{"compound": "Rb2DyCuSe3", "space_group": "No. 166", "method": "r2SCAN", "remark": "4f moments left out", "net spin moment [Bohr magnetons per atom]": 0.00}
{"compound": "theophrastite (nickel dihydroxide)", "method": "HSE06", "calculated energy band gap [eV]": 4.88, "expt.": "band gap 3.5 eV (powder, UV-Vis diffuse reflectance edge)"}
{"compound": "NaV2O4", "space_group": "C2/c", "method": "r2SCAN+U", "remark": "the magnetic order is undecided", "largest atomic magnetic moment [Bohr magnetons]": 1.17, "magnetic polarization J [T]": 0.42, "FM stabilisation energy against the most favourable competing order [meV per magnetic atom]": 0.0}
{"compound": "Pb2CoTiO6", "space_group": "No. 107", "method": "r2SCAN+U", "remark": "the magnetic order is undecided", "largest atomic magnetic moment [Bohr magnetons]": 2.79, "magnetic polarization J [T]": 0.00, "magnitude of the spin polarization at the Fermi level [%]": 0.0, "FM stabilisation energy against the most favourable competing order [meV per magnetic atom]": -3}
{"compound": "La2Ir2Zn", "space_group": "Immm", "method": "r2SCAN", "formation enthalpy [eV atom⁻¹]": -0.72}
{"compound": "EuBi2O4Br", "space_group": "No. 123", "method": "r2SCAN", "formation enthalpy [eV atom⁻¹]": -1.96}
{"compound": "ThPdGe", "space_group": "No. 186", "method": "r2SCAN", "net spin moment [Bohr magnetons per atom]": 0.00}
{"compound": "Na3MnScO3F2", "space_group": "P3m1", "method": "r2SCAN+U", "atomic volume [Å³ per atom]": 12.1}